Simulation summary

According to optB88-vdW, a V_{Mo}^{×} center (site 2 of 2) in WTiMo2Se8 (tungsten titanium molybdenum selenide) (Pmm2) (24-atom cell, from the pure elements) (remark: doubtful: it includes the strain energy of another functional's geometry) has a formation energy of 4.5 eV. At the HISS level, HfO2 (Pca21) shows a calculated E_g (direct) of 7.267 eV. As measured, HfO2 (monoclinic, P21/c) has a smallest direct gap of 5.61 eV (powder, 300 K, diffuse reflectance). At the N12 level, a Zn_{Al} center (4-fold site) in PdAl4Si (palladium aluminum silicide) (R-3m) (1 in 16) (remark: doubtful) shows a mean density of states in a window of roughly ±0.4 eV centred on E_F of 0.339 states/eV per atom. At the PET-OMAD-S (machine-learned potential) level, YScIr intermetallic (Pnma) (remark: doubtful: it relaxed to a cell whose proportions differ from the given one's by over 8%) shows a min. optical phonon freq. at Γ (imag. as negative) of 42.59 1/cm. At the DFT-r2SCAN level, ZnCu2SiSSe3 (Cm) shows a calculated widest DOS gap near the Fermi level E_F of 1.008 eV and a calculated occupied-unoccupied gap of 1.008 eV. At the DFT-HSE06 level, the TcCs2Br4I2(101) surface (I4/mmm) (12.4 Å film) shows a mean density of states in a window of roughly ±0.2 eV centred on E_F of 0.541 states/eV per atom. According to DFT-PBEsol, the (100) surface of AgHg2AlS4 (silver mercury aluminum sulfide) (I-42m) (8.6 Å film) has a valence band maximum below the vacuum level of 6.3 eV. According to DFT-PBEsol, a V_{Ge}^{×} center (site 2 of 3) in scandium digermanide (C2/c) (48-atom cell, Ge-rich) has a formation energy of 1.5 eV. At the DFT-PBEsol level, the (110) surface of WMn2Ga intermetallic (P4/mmm) (8.4 Å film) shows a WF of 4.8 eV. At the r2SCAN+SOC level, the (110) surface of TaPt2 (I4/mmm) (4.8 Å film) shows a mean density of states in a window of roughly ±0.2 eV centred on E_F of 0.661 states/eV per atom. At the PET-MAD-S 1.6 (machine-learned potential) level, the (010) surface of TiIrZn2 intermetallic (P21/m) (8.5 Å film) shows a surface energy of 1.8 J/m². According to DFT-HSE06, the (010) surface of Sr2UCu2S5 (strontium uranium copper sulfide) (C2/m) (5.9 Å film) (remark: doubtful) has an electron affinity (EA) of 3.2 eV. At the DFT-PBEsol level, a neutral Ca vacancy in Na3Ca2BiO6 (Fddd) (24-atom cell) shows a total spin magnetic moment of the cell of 2 μB and a highest spin moment of any atom of 0.256 μB. At the MACE-MPA-0 (machine-learned potential) level, MoNi2Al (P4/mmm) shows an E_f of -0.3 eV per atom. At the DFT-HSE06 level, a V_{Pd}^{×} center (site 1 of 4) in Pd9Al2Bi intermetallic (P4/mmm) (48-atom cell, from the pure elements) (remark: doubtful: it includes the strain energy of another functional's geometry) shows a formation energy of 0.9 eV. At the DFT-PBEsol level, a (100) film of HfWSi (about 10 Å thick, with Ti for the outermost Hf) shows a mean density of states in a window of roughly ±0.2 eV centred on E_F of 0.711 states/eV per atom.